First-principles data

HSE06+D3(BJ) predicts that triclinic TiTeSe2S2 (P-1, #2) (+3.6% equibiaxial strain in (100), other strain components zero) has a computed band gap of 0.53 eV. PBEsol predicts that triclinic RbAsCl3F (P1, #1) ((001) in-plane biaxial strain of -3%) (remark: doubtful) has a lattice constant a of 4.957 Å, a lattice constant b of 5.088 Å, a lattice constant c of 8.083 Å, a shortest distance from F to its first shell of neighbours of 1.764 Å, a longest distance from F to its first shell of neighbours of 1.764 Å and a strain normal to the (001) plane of 3.124 %. PBEsol predicts that tetragonal CuAl3N2S2 (P-4m2, #115) has a shear modulus (Hill average) of 56.12 GPa, a Young's modulus (Hill average) of 147.8 GPa, an elastic constant C11 of 234.3 GPa, an elastic constant C12 of 68.88 GPa and an elastic constant C13 of 114.5 GPa. MACE-MPA-0 (machine-learned potential) gives MgSbSe2I (C2/m) (+0.8% uniaxial strain along [100]) a volume of 29.1 Å³ per atom. vdW-DF3-opt1 predicts that hexagonal BaMgAs2 (P-6m2, #187) has a volume of 27.7 Å³ per atom. LDA gives tetragonal K2CdSnS4 (I-4, #82) an energy of formation of -0.94 eV per atom. HSE12s predicts that trigonal TaPt2S3Se3 (P3m1, #156) (-2.4% strain along [1-100], no Poisson relaxation) has a computed band gap of 0.00 eV. PBEsol gives AgCoP (F-43m) an energy of formation of 0.12 eV per atom. HSE03+SOC predicts that Rb4SSe (P4/mmm) (+1% biaxial strain in the (001) plane) has a computed band gap of 2.47 eV. r²SCAN predicts that monoclinic Ba2Pt2ZnCd (C2/m, #12) has a volume of 27.5 Å³ per atom. r2SCAN-L predicts that B2 CoFe ((110) in-plane biaxial strain of +2.4%) has a volume of 11.7 Å³ per atom. As measured, unstrained CoFe (Pm-3m) has a volume of 11.66 Å³/atom (diffraction). Stillinger-Weber (force field) predicts that tetragonal CdHgZn2Se4 (P-42m, #111) (applied [110]–[001] shear of +4.5%) has a lowest optical phonon at the zone centre (negative if imaginary) of 81.75 cm⁻¹. HISS gives FeCo3Pd2 (P2/m) (remark: doubtful: the cell isn't fully relaxed) a density of states within about 0.2 eV of the Fermi level of 0.311 states/eV per atom, a spin polarisation near the Fermi level of -40.26 % and a largest spin moment on one atom of 3.404 μB. PET-MAD-S 1.6 (machine-learned potential) gives rhombohedral Sb2Ga2Al3As7 (R3m, #160) (remark: without LO-TO splitting) a top optical phonon of 365 cm⁻¹. PBEsol gives hexagonal Ti2PtNiAl2 (P-6m2, #187) a bulk modulus of 159 GPa. HSE06+D3(BJ) predicts that triclinic As3P (P-1, #2) has a computed band gap of 0.33 eV. DD-RSH-CAM gives rhombohedral WSSe (R3m, #160) (at p = 4 GPa) a computed smallest direct gap of 2.301 eV. In the lab, WSSe (alloy, P63/mmc) shows an optical gap of 1.77 eV (1 layer, micro-photoluminescence peak). vdW-DF3-opt1 predicts that tetragonal Ti4PtAg (P4/mmm, #123) has a density of states within about 0.2 eV of the Fermi level of 0.590 states/eV per atom. PBEsol gives cubic Co2Si (dicobalt silicide) (Fm-3m, #225) ((001) in-plane biaxial strain of +2%) a volume of 12.0 Å³ per atom. As measured, unstrained Co2Si (Pnma) has a volume of 10.89 Å³/atom (diffraction). r²SCAN gives monoclinic KNO2 (potassium nitrite) (Cm, #8) a lattice constant a of 7.427 Å, a lattice constant b of 5.808 Å, a lattice constant c of 4.028 Å, a density of 1.929 g/cm³, a mean distance to the nearest neighbour of 1.641 Å and a β of the conventional cell of 122.5 °. Measurements on it find a density of 1.915 g/cm³ (monoclinic). HSE06 gives hexagonal TaAuCu (P-6m2, #187) an elastic Debye temperature of 299.2 K. rVV10 gives TiZr2S2Se4 (C2/m) a shear modulus (Hill average) of 23.18 GPa, a Young's modulus (Hill average) of 57.61 GPa, a highest zone-centre vibration of the computed cell of 296.7 cm⁻¹ and a Poisson's ratio (Hill average) of 0.242. PET-OMAD-S (machine-learned potential) gives tetragonal BeCu2GeS4 (I-42m, #121) an elastic constant C44 of 58.06 GPa, a Poisson's ratio (Hill average) of 0.295, a longitudinal speed of sound in a polycrystal of 5.833 km/s, a transverse speed of sound in a polycrystal of 3.144 km/s and an elastic Debye temperature of 407.9 K. PET-OMat-S (machine-learned potential) gives Pd3In2 (I4/mmm) a lowest optical phonon at the zone centre (negative if imaginary) of 76.60 cm⁻¹. r²SCAN gives hexagonal NaZnP (P6_3/mmc, #194) a lowest optical phonon at the zone centre (negative if imaginary) of 64.81 cm⁻¹. LDA predicts that orthorhombic Ba2NiCu (Amm2, #38) has a volume of 26.0 Å³ per atom. SG4 predicts that rhombohedral GaSbO3 (R3m, #160) (at p = 1.5 GPa) (remark: without LO-TO splitting) has a top optical phonon of 676 cm⁻¹. PBEsol predicts that hexagonal Sc2Te (P6_3/mmc, #194) has a lowest optical phonon at the zone centre (negative if imaginary) of 52.75 cm⁻¹. PBEsol predicts that monoclinic CuSn2As3 (Cc, #9) has a shear modulus (Hill average) of 26.98 GPa, a Young's modulus (Hill average) of 70.81 GPa, a Poisson's ratio (Hill average) of 0.312, a longitudinal speed of sound in a polycrystal of 4.141 km/s, a transverse speed of sound in a polycrystal of 2.165 km/s and an elastic Debye temperature of 245.7 K. PBEsol gives monoclinic NiSbAs (P2_1/c, #14) an energy of formation of -0.26 eV per atom. r²SCAN gives rhombohedral Sr2AsCl (R-3m, #166) a hole mass (harmonic mean over directions) of 0.709 m_e. PBEsol predicts that rhombohedral SrPbSSe (R3m, #160) has an elastic constant C13 of 40.29 GPa, an elastic constant C33 of 80.12 GPa, an elastic constant C44 of 43.28 GPa, a Poisson's ratio (Hill average) of 0.264, a longitudinal speed of sound in a polycrystal of 3.894 km/s and a transverse speed of sound in a polycrystal of 2.205 km/s.